Q: What does AM05 give for Co3GaMg2 (space group #166) (ε_biax = +1% in the (0001) plane)?
A: The net spin moment is 0.63 μ_B/atom.

Q: What does HSE06 give for FeGa2Se4 (space group #111) (remark: not the ground state)?
A: The formation energy from the elements is -0.72 eV per atom.

Q: What does r2SCAN give for AgKO2 (space group #63)?
A: The static relative permittivity is 6.5.

Task: estimate the PBEsol result for In2Al2AsSb3 (space group P-4m2).
Answer: lowest zone-center optical phonon frequency (negative if imaginary) 42.75 cm^-1

Q: What does PBEsol give for Cd4MgS5 (space group #82)?
A: The formation energy from the elements is -0.80 eV per atom.

Task: estimate the PBEsol result for AsB5N2P2 (space group #44).
Answer: bulk modulus B0 210 GPa

Q: What does PBEsol+D3 give for Hg2SnSiP4 (space group I-4)?
A: The direction-averaged hole mass mh (harmonic mean) is 0.169 m_0.

Q: What does MN12-SX give for thallium(I) orthovanadate (space group #44) (uniaxial [100] strain of -0.75%)?
A: The computed smallest direct gap is 3.756 eV.

Task: estimate the HSE06 result for RbS2Sc (space group #194) (in the CsScS2 lattice).
Answer: computed band gap 2.84 eV

Task: estimate the r2SCAN result for GaInO3 (space group #161) (ε_biax = +1.5% in the (0001) plane).
Answer: computed smallest direct gap 2.337 eV
When unstrained GaInO3 (β-Ga2O3 type, C2/m) is measured, the band gap is 3.3 eV (approximate).

Task: estimate the rVV10 result for mitrofanovite Pt3Te4 (space group R-3m).
Answer: computed band gap 0.00 eV
As measured, it has a band gap of 0 eV (trigonal layered mitrofanovite, metallic, no gap).

Task: estimate the r2SCAN result for HgNbRh2 (space group #139) (+2% biaxial strain parallel to (001), zero out-of-plane strain) (remark: without LO-TO splitting).
Answer: highest Γ-point phonon frequency 167 cm^-1